Calculated properties

Formula, Symmetry, Case, lab value, Method, Remark, Result
Ta6AuCu, "Pm-3, cubic", -, -, EAM (force field), without LO-TO splitting, highest zone-center phonon 211 cm-1
Ir4SiGe3, R3, -, -, DFT (PBEsol), -, volume 14.1 Å³/atom
AuAg, Pm, +2.25% shear strain between [010] and [001], -, DFT (PBEsol), -, mean distance to the nearest neighbour 2.843 Å; shortest distance from Ag to its first shell of neighbours 2.828 Å; longest distance from Ag to its first shell of neighbours 2.938 Å
TiN, -, +2% biaxial strain in the (001) plane, -, DFT (PBE), -, "density of states within about 0.2 eV of the Fermi level 0.426 states/eV per atom; mean Fermi velocity 6.992 10⁵ m/s; energy relative to the unstrained cell 14.23 meV/atom; mean in-plane stress, positive in tension 11.19 GPa"
ZrN, "P63/mmc, hexagonal", +0.5% uniaxial strain along [0001], unstrained ZrN (Fm-3m): volume = 11.99 Å³/atom (diffraction), DFT (r2SCAN), -, volume 12.1 Å³/atom
ordered W0.25Mo0.75Se2, "Imm2, orthorhombic", -, -, DFT-LDA, doubtful, electron effective mass 0.52 m_e
Mo3ReS8, Pmm2, +0.5% uniaxial strain along [001], -, PBE+D3(BJ), -, "density of states within about 0.4 eV of the Fermi level 0.241 states/eV per atom; energy relative to the unstrained cell 0.236 meV/atom; uniaxial stress, positive in tension 0.941 GPa"
SnS2, Fd-3m, -, "SnS2 (CdI2 type, P-3m1): size of the birefringence = 0.69 (single crystal, at 690 nm); SnS2 (P-3m1): electronic permittivity = 7.6 (in the basal plane, infrared reflectivity), refractive index = 2.16 (at 589 nm, least principal value)", DFT (r2SCAN), -, lowest optical phonon at the zone centre (negative if imaginary) 63.66 cm⁻¹; mean electronic relative permittivity 6.378; long-wavelength refractive index (mean over directions) 2.526; birefringence (extraordinary less ordinary index) 0.000
Bi2RuFeO6, "R3, rhombohedral", -, -, SevenNet-0 (machine-learned potential), -, bulk modulus 85 GPa
InN, P-6m2, -, InN (P63mc): volume = 15.39 Å³/atom (diffraction), DFT (r2SCAN), -, volume 13.1 Å³/atom
AlBN2, P-6m2, at 2 GPa, -, PBE+D3, -, volume 11.6 Å³/atom
ordered ZnSn0.5Si0.5O3, "R3, rhombohedral", -, -, DFT (PBEsol), -, formation energy -1.91 eV/atom
TaWSe2Te2, "P3m1, trigonal", -, -, PBE+D3(BJ), -, volume 22.6 Å³/atom
SnSi5C6, "P3m1, trigonal", -, -, revPBE+D3(BJ), doubtful: it includes the strain energy of another functional's geometry, formation energy -0.01 eV/atom
MgSnP2, "P3m1, trigonal", -, -, DFT (r2SCAN), -, theoretical band gap 0.00 eV
Sr3HfTiO7, "I4mm, tetragonal", +1.2% uniaxial strain along [100], -, DFT (PBEsol), -, volume 13.8 Å³/atom
Pt3Sn7, "Im-3m, cubic", -, -, DFT (r2SCAN), -, density 10.32 g/cm³; mean distance to the nearest neighbour 2.808 Å; lattice constant a 9.695 Å; mean distance from the Sn site to its first shell of neighbours 2.957 Å
Tl3AsSe2S, "Cm, monoclinic", -1.6% uniaxial strain along [001], -, DFT (PBE), -, lattice constant a 7.846 Å; lattice constant b 10.07 Å; lattice constant c 6.269 Å; density 6.732 g/cm³; mean distance to the nearest neighbour 2.646 Å; shortest distance from Tl to its first shell of neighbours 3.035 Å
NbPO5, "C2/c, monoclinic", -, -, hybrid DFT (HSE06), -, theoretical band gap 4.31 eV
Pb3Ti2SnO9, "Cm, monoclinic", -, -, revPBE, -, theoretical smallest direct gap 2.670 eV
orthorhombic MgSiN2, -, +2% biaxial strain in the (010) plane, -, DFT (PBEsol), -, "hole mass (harmonic mean over directions) 1.443 m_e; energy relative to the unstrained cell 7.367 meV/atom; mean in-plane stress, positive in tension 5.694 GPa"
cadmoselite (CdSe), -, -, band gap = 1.7 eV (hexagonal), HSEsol, -, theoretical smallest direct gap 1.604 eV
NaOH, "Pbcm, orthorhombic", -, NaOH (P21/m): volume = 10.98 Å³/atom (diffraction), SevenNet-l3i5 (machine-learned potential), -, volume 10.1 Å³/atom
KBTe2, "Cm, monoclinic", at 5 GPa, -, DFT (PBE), -, density of states within about 0.2 eV of the Fermi level 0.338 states/eV per atom; mean Fermi velocity 5.176 10⁵ m/s